Computed values

Compound, Space group, System, Functional, Result, lab value
trigonal C2NbTa2V, P3m1, -, MACE-MPA-0 (machine-learned potential), shear modulus (Hill average) 110.5 GPa; Young's modulus (Hill average) 290.4 GPa; elastic constant C11 451.3 GPa; elastic constant C12 165.6 GPa; elastic constant C13 161.9 GPa; elastic constant C33 459.7 GPa, -
Na3ScIn2S6, C2/m, -, PET-OMAD-S (machine-learned potential), shear modulus (Hill average) 29.99 GPa; Young's modulus (Hill average) 74.97 GPa; highest zone-centre vibration of the computed cell 296.5 cm⁻¹; energy of mixing from NaInS2 and NaScS2 in the R-3m structure 18.43 meV/atom; Poisson's ratio (Hill average) 0.250; longitudinal speed of sound in a polycrystal 4.980 km/s, -
cubic PbF2 (plumbous fluoride), Fm-3m, at 10 GPa, PET-OMAD-S (machine-learned potential), shear modulus (Hill average) 20.38 GPa; Young's modulus (Hill average) 57.85 GPa; elastic constant C11 147.1 GPa; elastic constant C12 105.9 GPa; elastic constant C44 20.22 GPa; Poisson's ratio (Hill average) 0.419, "PbF2 (cubic, Fm-3m) at ambient pressure: C11 = 91 GPa, C12 = 47.2 GPa (single crystal, 300 K); PbF2 (fluorite, Fm-3m) at ambient pressure: C44 = 24.54 GPa (single crystal), Poisson's ratio = 0.333 (single crystal, 300 K, Hill average of single-crystal constants, ultrasonic pulse); PbF2 (β, Fm-3m) at ambient pressure: shear modulus = 22.7 GPa, Young's modulus = 60.6 GPa"
trigonal As2CaCd2, P-3m1, -, PET-OMAD-S (machine-learned potential), shear modulus (Hill average) 29.61 GPa; Young's modulus (Hill average) 75.05 GPa; elastic constant C11 107.3 GPa; elastic constant C12 41.61 GPa; elastic constant C13 29.77 GPa; elastic constant C33 76.85 GPa, -
TaHfC2, P-3m1, -, PET-OMAD-S (machine-learned potential), shear modulus (Hill average) 148.8 GPa; Young's modulus (Hill average) 373.2 GPa; elastic constant C11 446.6 GPa; elastic constant C12 104.6 GPa; elastic constant C13 154.8 GPa; elastic constant C33 586.3 GPa, "TaHfC2 (alloy, Fm-3m): Young's modulus = 559.3 GPa"
brucite H2MgO2, -, at 6 GPa, PBE+D3(BJ), shear modulus (Hill average) 58.09 GPa; Young's modulus (Hill average) 143.6 GPa; elastic constant C11 201.9 GPa; elastic constant C12 64.49 GPa; elastic constant C13 38.83 GPa, "H2MgO2 (P-3m1) at ambient pressure: shear modulus = 33.4 GPa (Brillouin elastic constants); H2MgO2 (brucite (CdI2-type, trigonal), P-3m1) at ambient pressure: C12 = 44.4 GPa (single crystal, 300 K, Brillouin spectroscopy); H2MgO2 (brucite, trigonal, P-3m1) at ambient pressure: C11 = 156.7 GPa (single crystal, 300 K, Brillouin scattering), C13 = 12 GPa (single crystal, 300 K, Brillouin scattering)"
MgCdSe2, P-4m2, -, PBEsol, shear modulus (Hill average) 15.02 GPa; Young's modulus (Hill average) 40.94 GPa; elastic constant C11 75.74 GPa; elastic constant C12 31.53 GPa; elastic constant C13 43.93 GPa, -
trigonal RhRu, P-3m1, -, PET-OMAD-S (machine-learned potential), shear modulus (Hill average) 160.7 GPa; Young's modulus (Hill average) 410.9 GPa; elastic constant C11 545.8 GPa; elastic constant C12 173.2 GPa; elastic constant C13 198.0 GPa; elastic constant C33 549.9 GPa, -